When the (100) surface of AgGe2P3 [Imm2] is calculated with r2SCAN+rVV10, the surface energy per unit area is 0.78 J/m^2. We ran AMSET without the carriers' screening of phonons (r2SCAN's bands fitted to HSE06's, with spin-orbit coupling) on tetragonal BaSrHgSn [P4/nmm, tetragonal] (temperature: 300, bands: hse06, carriers: holes, doping: 19) and found that its relative contribution of polar optical phonons to hole scattering in the pure crystal at 300 K is 91 %, its polar optical phonon scattering rate of holes in the pure crystal at 300 K is 10.7 per ps and its AMSET-predicted Seebeck coefficient α at n_h = 10¹⁹ cm⁻³ and T = 300 K is 277 μV K⁻¹. We ran Boltzmann equation in r2SCAN on zinc-blende Sn0.5Si0.5 (temperature: 300) and found that its lattice thermal conductivity (κ_xx + κ_yy + κ_zz)/3 at 300 K (r2SCAN, BTE) is 83.07 W/mK, its lattice thermal conductivity along the least conductive direction at 300 K (BTE, r2SCAN) is 83.07 W/mK, its ratio of κ_L in the most conductive direction to that in the least conductive at 300 K (Boltzmann transport, r²SCAN) is 1.00, its average frequency-normalised phonon broadening at 300 K at the r2SCAN level is 0.1 % and its coherence fraction κ_C/(κ_P + κ_C) at 300 K from r2SCAN BTE calculations is 0.32 %. We ran r2SCAN+rVV10 on monoclinic ordered SiTe0.5S1.5 [P2_1, monoclinic] and found that its shear modulus μ is 10 GPa and its modulus of elasticity in tension is 24 GPa. When Po3Se4 [P-1] is calculated with r2SCAN+rVV10, the ΔE_f is -0.03 eV atom⁻¹. We ran DFT (r2SCAN) on the (100) surface of Sc4Tc2AlSi [P4/mmm] and found that its surface energy per unit area is 1.67 J/m^2. We ran DFT (r2SCAN) on Si3N4 [C2/m] and found that its compression modulus is 165 GPa. When Si3N4 (P63/m) is measured, the bulk modulus is 270 GPa (equation of state). When cubic NaCa3Ni4H12 [Im-3m, cubic] is calculated with DFT (r2SCAN), the density ρ is 3.87 g/cm³, the ΔE vs. competing phases is -13 meV per atom and the density of states at the Fermi energy is 0.15 per eV per atom. When SrAuIn6 [P4/mmm] is calculated with DFT (r2SCAN), the shear modulus μ is 15 GPa and the modulus of elasticity in tension is 41 GPa. When AlB2-type YB2 [P6/mmm] is calculated with DFT (r2SCAN), the r2SCAN full-QHA average linear CTE at 300 K is 6.8 10⁻⁶/K, the proportion of the positive part of the thermal expansion coefficient α at 300 K cancelled by phonons with Grüneisen parameter γ < 0, from the r2SCAN functional is 0.00 % and the mean (∂P/∂T)_V (300–1000 K, r2SCAN) is 4.11 MPa/K. As measured, it has a linear thermal expansion coefficient of 9.4 10⁻⁶/K (along a, 300 to 900 K). When orthorhombic ScGeSi [Cmcm, orthorhombic] is calculated with DFT (r2SCAN), the mean atomic volume is 17.6 Å3/atom. We ran DFT (PBEsol) on the (211) surface plane of monoclinic Cu5S2Cl3 [C2, monoclinic] and found that its surface energy per unit area is 0.22 J/m^2. We ran DFT (r2SCAN) on antiperovskite Mg3BiN and found that its net magnetic moment μ is 0.00 μB per atom. We ran DFT (r2SCAN) on the (103) surface plane of orthorhombic Ba3Au4Ga4 [Immm, orthorhombic] and found that its vacuum work function is 2.59 eV. When Co2Al4O9 [P-3c1] is calculated with hybrid DFT (HSE06), the computed bandgap is 4.57 eV. When tetragonal InO [I4/mmm, tetragonal] is calculated with r2SCANh, the static dielectric constant ε_0 is 9.6. We ran DFT (r2SCAN) on LiTa8W4N16 [P4/mmm] and found that its density ρ is 13.05 g/cm³, its ΔE vs. competing phases is 127 meV per atom, its cohesive energy is 6.95 eV atom⁻¹ and its density of states at the Fermi energy is 0.21 per eV per atom. We ran Boltzmann equation in r2SCAN+U on monoclinic Na4NiO3 [P2_1/c, monoclinic] and found that its average phonon linewidth-to-frequency ratio at 300 K from the Boltzmann transport equation with r2SCAN+U is 10.3 %. When tetragonal KTiO2 [I-42d, tetragonal] is calculated with r2SCAN+U, the mean atomic volume is 15.8 Å3/atom. We ran Boltzmann equation in PET-MAD, on a structure that the potential relaxed and DFT didn't on monoclinic Na4MoO5 [P2_1/c, monoclinic] (temperature: 300) and found that its relative weight of the Wigner coherence term in κ_lat at 300 K (BTE with an ML interatomic potential) is 30.73 %, its MLIP-BTE ratio of four-phonon to total scattering for heat-conducting modes at T = 300 K is 8.6 %, its Λ_50 at 300 K (phonon BTE, MLIP) is 15.1 nm, its lattice thermal conductivity along the a axis at 300 K from the Boltzmann transport equation with a machine learning interatomic potential is 1.62 W/mK, its MLIP-based phonon thermal conductivity in the b direction at 300 K from Boltzmann transport theory is 1.92 W/mK and its MLIP-based BTE lattice thermal conductivity along c at 300 K is 1.96 W/mK. When Sn5TeS4 [Cmc21] is calculated with DFT (r2SCAN), the shear modulus μ is 15 GPa and the modulus of elasticity in tension is 36 GPa. When orthorhombic La3BiO7 [Cmcm, orthorhombic] is calculated with DD-r2SCANH with spin-orbit coupling, the difference between the lowest direct and fundamental band gaps (E_dir − E_g) in DD-r2SCANH is 0.25 eV. When K2InGaSn4 [Cc] (temperature: 300) is calculated with r2SCAN+rVV10, the highest principal lattice thermal conductivity (LTC) at 300 K from an r2SCAN phonon BTE calculation is 1.43 W/mK, the direction-averaged phonon thermal conductivity of the isotopically pure crystal at 300 K from the Boltzmann transport equation with r2SCAN is 1.29 W/mK, the four-phonon scattering fraction for heat-carrying modes at 300 K from the Boltzmann transport equation with r2SCAN is 8.6 %, the mean free path above which phonons carry half of the heat at 300 K (Boltzmann transport, r²SCAN) is 66.8 nm, the κ_ph,a (300 K, r2SCAN BTE) is 1.43 W/mK and the κ_lat,b (300 K, BTE, r2SCAN) is 1.26 W/mK. We ran DFT (r2SCAN) on monoclinic Pd3CuZn5 [C2/m, monoclinic] (spin-paired calculation) and found that its ΔE_f is -0.42 eV atom⁻¹.